[HSE06] LiTlTi4(PO4)6 [R-3]: cell volume per atom = 12.8 A^3/atom
[HSE06] ordered MgSnAs0.5P1.5 [C2]: calculated bandgap = 1.92 eV
[HSE06] orthorhombic TmFeO3 (remark: 4f moments left out): net magnetic moment μ = 0.00 μB per atom
[r2SCAN] Th6Mn23-type Zr6Fe23 [Fm-3m]: largest atom-resolved magnetic moment = 2.81 μB, saturation magnetic polarisation Js = 1.45 T, unsigned degree of spin polarisation at EF = 33 %, energetic preference for ferromagnetism over the lowest-lying alternative ordering = 63 meV per magnetic atom
[r²SCAN+rVV10] ThCr2Si2-type SrPd2Sb2 [I4/mmm], (116) surface: E_surf = 0.81 J/m²
[r2SCAN] barium platinum silicide (BaPtSi3) [I4mm] (remark: +0.96 eV on another face): difference in adsorption energy (H minus CO) at the r2SCAN level = 0.57 eV
[r2SCAN] sodium barium oxide (NaBa3O) [Amm2], (011) surface: adsorption energy of the undissociated NH3 molecule with the r²SCAN meta-GGA = -0.55 eV
[r²SCAN+rVV10] zirconium niobium carbide (Zr3NbC4) [R-3m], (01-18) surface: E_surf = 1.86 J/m²
[r²SCAN+rVV10, against HSE06's band edges] ordered MgTe0.75S0.25 [Pmm2], Ge atom occupying a S lattice site (Ge_S): donor transition level below the conduction band minimum = 2.09 eV, defect acceptor level above the valence band edge = 1.52 eV, depth of the defect's deepest level from the nearer band edge = 1.14 eV
[r2SCAN] bismuth molybdenum oxide (Bi6MoO12) [R-3]: self-trapped hole (STH) level above Ev = 1.15 eV, self-trapping energy EST of a hole = 0.31 eV
[r²SCAN+rVV10] Ag8Sn3VTe4S8(011) surface [Fmm2]: E_surf = 0.42 J/m²
[r2SCAN] ZnAl intermetallic [R-3m], (0001) surface: workfunction = 4.25 eV
[the study of a defect (r²SCAN+rVV10, against HSE06's band edges)] PrTeI [Pmmn], H interstitial defect (H_i): mid-gap defect formation energy in the most favourable chemical-potential limit = 1.68 eV
[r²SCAN's bands with HSE06's correction to the gap (with spin-orbit coupling)] CdZn2Se3 [Cc], temperature: 300, carriers: electrons, doping: 19: calculated band gap in the presence of spin-orbit coupling = 1.95 eV
[r2SCAN] ordered Cd0.8Zn0.2S [I-4]: cell volume per atom = 24.0 A^3/atom
[r2SCAN] Mn3As2 [C2/m], (40-1) surface: E_surf = 0.93 J/m²
[r2SCAN] Na2BeSiO4 [Pca21], neutral O vacancy: M_tot(with vacancy) − M_tot(pristine) = 0.00 μB
[PBEsol] Sc2NH [P3m1]: largest atom-resolved magnetic moment = 0.11 μB, saturation magnetic polarisation Js = 0.15 T, unsigned degree of spin polarisation at EF = 3 %
[r2SCAN] bismuth scandium aluminum nitride (BiSc7Al24N32) [Cmm2]: r2SCAN electronic dielectric constant = 5.29
[r2SCAN] titanium oxide (Ti8O15) [P-1]: cell volume per atom = 10.5 A^3/atom [measured: volume = 10.52 Å³/atom (diffraction)]
[OFR2] MnFeCo2 intermetallic [P4/mmm]: largest atom-resolved magnetic moment = 2.94 μB, saturation magnetic polarisation Js = 2.32 T, unsigned degree of spin polarisation at EF = 70 %, energetic preference for ferromagnetism over the lowest-lying alternative ordering = 159 meV per magnetic atom
[r2SCAN] lithium ruthenium oxide (Li3RuO4) [P2/c]: net magnetic moment μ = 0.00 μB per atom
[G0W0 with spin-orbit coupling] MgSnAsP [I212121]: calculated bandgap = 1.79 eV
[r2SCAN] Hf3Ni7 intermetallic [P-1], (010) surface, spin-unpolarized: E_surf = 2.42 J/m²
[r2SCAN] ordered Mg0.8Cd0.2Ag(111) surface [P4/mmm]: E_surf = 0.96 J/m²
[r2SCAN] TaGa2 [Cmcm]: modulus of elasticity in shear = 97 GPa, elastic modulus (E) = 241 GPa
[r2SCAN] BaGeTeO6 [P-6c2]: formation energy from the elements = -1.96 eV per atom
[HSE06] CdSiN2 [Pmc21]: calculated smallest valence-to-conduction band separation at the same k-point = 2.48 eV, calculated band gap in the presence of spin-orbit coupling = 2.48 eV, theoretical density = 5.93 g/cc, energy above the convex hull of competing phases = 170 meV atom⁻¹
[r²SCAN+rVV10] Pd4Al intermetallic [P213]: theoretical density = 10.35 g/cc, energy above the convex hull of competing phases = 21 meV atom⁻¹, cohesive energy = 4.82 eV per atom, density of states at the Fermi level = 0.41 per eV per atom
[r2SCAN] hafnium titanium carbide (HfTiC) [C2/m], (101) surface: E_surf = 1.97 J/m²
[r2SCAN] CoGa4 intermetallic [Im-3m]: theoretical density = 6.73 g/cc, energy above the convex hull of competing phases = 69 meV atom⁻¹, cohesive energy = 3.30 eV per atom, density of states at the Fermi level = 0.50 per eV per atom
[r2SCAN] BeGeN2 [I-42d]: theoretical density = 4.95 g/cc, energy above the convex hull of competing phases = -158 meV atom⁻¹, cohesive energy = 5.07 eV per atom